{"formula": "Be₄B (tetraberyllium boride)", "sg": "P4/nmm", "xc": "r2SCANh", "elastic constant C33 [GPa]": 318, "elastic constant C44 [GPa]": 183, "elastic constant C66 [GPa]": 119}
{"formula": "P₂Se₅ (diphosphorus pentaselenide)", "sg": "P2₁/c", "xc": "HSEsol", "formation energy [eV/atom]": -0.04}
{"formula": "CsCl-type LuPd", "sg": "Pm-3m", "xc": "LDA", "lattice constant a [Å]": 3.348, "experiment": "a = 3.422 Å (diffraction)"}
{"formula": "monoclinic Al₁₃Fe₄", "xc": "vdW-DF2", "lattice constant a [Å]": 15.582, "lattice constant b [Å]": 8.141, "lattice constant c [Å]": 12.584, "cell angle β [degrees]": 107.78, "experiment": "a = 15.495, b = 8.084, c = 12.491 Å (monoclinic, powder XRD, on the paper's own axes)"}
{"formula": "YbTe", "sg": "Fm-3m", "xc": "r2SCAN+rVV10, corrected for spin-orbit coupling", "calculated band gap [eV]": 0.00, "experiment": "band gap = 2.0 eV"}
{"formula": "CaAlSiN₃ (calcium aluminum silicon nitride)", "sg": "Cc", "xc": "revPBE+D3", "lattice constant a [Å]": 9.823, "lattice constant b [Å]": 5.639, "lattice constant c [Å]": 5.022, "cell angle β [degrees]": 90.18}
{"formula": "Bi₃O₄Cl", "sg": "C2/c", "case": "r2SCAN-optimized structure", "xc": "r2SCAN0", "calculated least direct gap [eV]": 4.64}
{"formula": "Re2O7", "sg": "P212121", "xc": "B3LYP", "remark": "it relaxed far from the starting structure", "lattice constant a [Å]": 5.615, "lattice constant b [Å]": 13.121, "lattice constant c [Å]": 16.867, "experiment": "a = 5.448, b = 12.508, c = 15.196 Å (diffraction, on the paper's own axes)"}
{"formula": "Fe₄LaSb₁₂", "sg": "Im3̄", "xc": "r2SCAN", "formation energy [eV/atom]": -0.14}
{"formula": "2H-SnS2", "sg": "P-3m1", "xc": "PBEsol", "formation energy [eV/atom]": -0.42, "experiment": "formation enthalpy = -153.5 kJ/mol, or -0.5303 eV/atom (298 K)"}
{"formula": "hcp hafnium metal", "xc": "BLYP", "elastic constant C33 [GPa]": 178, "elastic constant C44 [GPa]": 46.3, "elastic constant C66 [GPa]": 50.0, "experiment": "C33 = 196.9 GPa (single crystal, 300 K), C44 = 55.7 GPa, C66 = 52 GPa (hcp, single crystal, 298 K, contains 4.1 mass% Zr)"}
{"formula": "InRbS₂", "sg": "C2/c", "case": "geometry from r2SCAN plus rVV10 nonlocal correlation", "xc": "G0W0 and the Bethe-Salpeter equation, for the lowest exciton, which may be dark or indirect", "calculated optical gap [eV]": 3.65}
{"formula": "AuHf", "sg": "P4/nmm", "xc": "r2SCAN", "volume [Å³/atom]": 19.3}
{"formula": "NiLa", "sg": "Cmcm", "xc": "revPBE+D3", "formation energy [eV/atom]": -0.27, "experiment": "formation enthalpy = -49.6 kJ/mol (CrB type)"}
{"formula": "chromium germanium carbide MAX phase", "sg": "P6₃/mmc", "xc": "rVV10", "formation energy [eV/atom]": 0.01}
{"formula": "chalcopyrite copper indium selenide", "sg": "I4̄2d", "xc": "vdW-DF2", "isotropic shear modulus [GPa]": 17.7, "isotropic Young's modulus [GPa]": 46.7, "isotropic Poisson's ratio": 0.316, "elastic constant C11 [GPa]": 56.0, "elastic constant C12 [GPa]": 35.3, "elastic constant C13 [GPa]": 35.1, "experiment": "shear modulus = 21.81 GPa (polycrystal, 295 K, from pulse-echo speeds of sound), Young's modulus = 68.8 GPa (chalcopyrite, ultrasound), Poisson's ratio = 0.35 (polycrystal, 295 K, from pulse-echo speeds of sound)"}